Computed values

* SiGeS4 in Pbcm, 2 + 2 superlattice: r2SCAN+rVV10 hole conductivity effective mass (directional harmonic mean) 1.634 m₀
* TiWCo4Al2 in P4/mmm, 1 + 1 superlattice: DFT-PBE ΔEf -0.34 eV atom⁻¹
* Al3Ga3P4As2 in Cm, 2 + 2 superlattice: PBEsol+D3(BJ) electron effective mass m* 0.33 m₀
* CaLa in P4/nmm, 2 + 2 superlattice: DFT-PBEsol (ρλ)_c 25.20 10⁻¹⁶ Ω m²
* NbWSe4 in P-6m2: GFN1-xTB (tight binding) near-Fermi-level density of states (DOS, window half-width ≈ 0.4 eV) 0.548 states/eV per atom
* cubic perovskite SrTiO3: GW (G0W0@PBE) calculated VBM–CBM gap 3.20 eV; vs observed: band gap = 3.26 eV (perovskite)
* ScAlO3 in Pm-3m: DFT-PBEsol cell volume per atom 9.4 Å³ per atom; vs observed: ScAlO3 (Pnma): volume = 9.30 Å³/atom (283 K, diffraction)
* HfWN2 in P-6m2: DFT-PBEsol ΔEf -1.10 eV atom⁻¹
* MoS2, two-dimensional structure, two layers, turned 180°, S over Mo: PBE+D3(BJ) adhesion energy between the two layers 0.502 J m⁻²
* InS, sheet, two layers, parallel, S over S: DFT-r2SCAN calculated lowest direct band-gap energy E_dir 2.052 eV
* PdPtCd4Zn2 in Pmm2, 1 + 1 superlattice: DFT-PBE cell volume per atom 17.9 Å³ per atom
* chalcopyrite CuGaSe2 in I-42d: BLYP (remark: doubtful: it includes the strain energy of another functional's geometry) ΔEf -0.50 eV atom⁻¹; vs observed: formation enthalpy = -316.6 kJ/mol, or -0.8203 eV/atom